DFT results

| Compound | Space group | System | Theory | Remark | Result | expt. |
|---|---|---|---|---|---|---|
| MgRh<sub>3</sub>B | Amm2 | neutral magnesium on the rhodium site (Mg<sub>Rh</sub>) (14-fold site), 30-atom supercell, referenced to the pure elements | r²SCAN+SOC | doubtful: it includes the strain energy of another functional's geometry | energy of formation 0.65 eV | - |
| CuBS2 | I-42d | - | PBEsol+U | - | calculated largest eigenvalue gap in the neighborhood of the Fermi level 1.935 eV; calculated ε(lowest unoccupied) − ε(highest occupied) 1.935 eV | optical gap = 3.61 eV (at an unstated temperature, by diffuse reflectance, on a powder) |
| LaY3Cu4S4Te4 | P1 | - | PET-MAD-S 1.6+D3(BJ) (machine-learned potential) | - | cell volume per atom 21.8 A^3/atom | - |
| InGa<sub>3</sub>PAs<sub>3</sub> | R3m | - | DFT-r2SCAN | - | unit-cell edge length a 4.044 angstrom; cell parameter along the c axis 39.83 angstrom | - |